DFT results

Formula, Symmetry, Case, Functional, Remark, Static dielectric constant ε0, measured
magnesium zinc oxide (Mg2ZnO3), P-3m1, -0.5% [0001] uniaxial strain, r2SCAN, -, 13.3, -
GeSiO4, Cmmm, using the SnSiO4 cell parameters, PBEsol, doubtful, 25.1, -
yttrium indium nitride (Y2InN3), P-3m1, using the Sc2InN3 cell parameters, PBE, -, 29.6, -
TiSiC2, R3m, -, PBEsol, -, 20.0, -
cubic zirconia, Fm-3m, P = 7.5 GPa, PBE, -, 38.6, "ZrO2 (cubic, Fm-3m) at ambient pressure: static permittivity = 29.3"
rubidium potassium chloride (RbKCl2), P4/mmm, +0.5% [100] uniaxial strain, r2SCAN, -, 5.1, -
zirconium tin chloride (ZrSnCl8), P2, -, PBE+D3(BJ), -, 6.9, -
magnesium cadmium sulfide (MgCdS2), P3m1, -, PBE, -, 8.1, -
gallium aluminum nitride (Ga2AlN3), P63mc, -, PBEsol, -, 9.7, -
rutile GeO2, P42/mnm, +0.5% biaxial strain in the (001) plane, PBEsol, -, 14.3, "unstrained GeO2 (P42/mnm): static permittivity = 14.5 (single crystal, in the basal plane, infrared reflectance)"
Zr2N2O, I4/mmm, -, PBE, -, 15.7, -
scandium gallium nitride (ScGaN2), R-3m, +1% equibiaxial strain in (0001), PBEsol, -, 49.6, -
HT-lithium cobalt oxide, -, -, PBEsol, doubtful, 16.2, -
B1 lithium chloride, -, -, PBE, -, 15.2, "static permittivity = 12 (NaCl type, infrared reflectivity oscillator fit)"
beta-gallium nitride, -, +2.4% equibiaxial strain in (001), PBEsol, -, 11.0, "unstrained GaN (zincblende, F-43m): static permittivity = 9.3"
2H-silver gallium oxide, P63/mmc, -, LDA, -, 11.0, -